DFT results

| formula | symmetry | system | expt. | functional | result |
|---|---|---|---|---|---|
| TiSnO4 | - | slab model of the (010) surface, approximately 10 Å in thickness, {110}-oriented in the parent tetragonal frame, sulfur in place of the outermost oxygen | - | RPBE+U | density of electronic states g(E) within roughly 0.2 eV on either side of the Fermi level 0.116 states/eV per atom |
| titanium disilicide | - | slab model of the (001) surface, ≈9-Å-thick layer | - | PBE | density of electronic states g(E) within roughly 0.2 eV on either side of the Fermi level 0.774 states/eV per atom |
| InNbSi2 | R3m, no. 160 | - | - | LDA | density of electronic states g(E) within roughly 0.2 eV on either side of the Fermi level 0.437 states/eV per atom; mean Fermi velocity ⟨vF⟩ 4.572 10⁵ m/s |
| Si3CGe2(100) surface | I-4m2, no. 119 | t_film = 7.2 Å | - | PBEsol | density of electronic states g(E) within roughly 0.2 eV on either side of the Fermi level 0.243 states/eV per atom |
| PdAu | - | (11-20) film, about 8 Å thick, with Cu for the outermost Au | - | LDA | density of electronic states g(E) within roughly 0.2 eV on either side of the Fermi level 0.876 states/eV per atom |
| MnP-type palladium monogermanide(100) surface | Pnma, no. 62 | t_film = 11.4 Å | - | r2SCAN | density of electronic states g(E) within roughly 0.2 eV on either side of the Fermi level 0.381 states/eV per atom |
| CdI2-type ferrous bromide | - | - | ordered moment = 3.9 μB (for Fe) | LDA | density of electronic states g(E) within roughly 0.2 eV on either side of the Fermi level 1.035 states/eV per atom; mean Fermi velocity ⟨vF⟩ 1.073 10⁵ m/s; spin polarisation of the electronic states near the Fermi level -100 %; largest on-site spin moment 3.340 μ_B |
| WGeSi(100) surface | I4mm, no. 107 | t_film = 8.2 Å | - | WC | density of electronic states g(E) within roughly 0.2 eV on either side of the Fermi level 0.553 states/eV per atom |
| ordered Hf0.2Ti0.8N(001) surface | Immm, no. 71 | t_film = 22.7 Å | - | LDA | density of electronic states g(E) within roughly 0.2 eV on either side of the Fermi level 0.426 states/eV per atom |
| L10 NiPt(110) surface | P4/mmm, no. 123 | t_film = 7.6 Å | - | vdW-DF-C09 | density of electronic states g(E) within roughly 0.2 eV on either side of the Fermi level 1.646 states/eV per atom; spin polarisation of the electronic states near the Fermi level -46.70 %; largest on-site spin moment 0.728 μ_B |
| Ta3CN2(010) surface | Amm2, no. 38 | t_film = 9.0 Å | - | WC | density of electronic states g(E) within roughly 0.2 eV on either side of the Fermi level 0.520 states/eV per atom |
| iron monoantimonide | P63/mmc, no. 194 | - | - | PBEsol | density of electronic states g(E) within roughly 0.2 eV on either side of the Fermi level 1.056 states/eV per atom; mean Fermi velocity ⟨vF⟩ 2.703 10⁵ m/s; spin polarisation of the electronic states near the Fermi level -50.04 %; largest on-site spin moment 1.591 μ_B |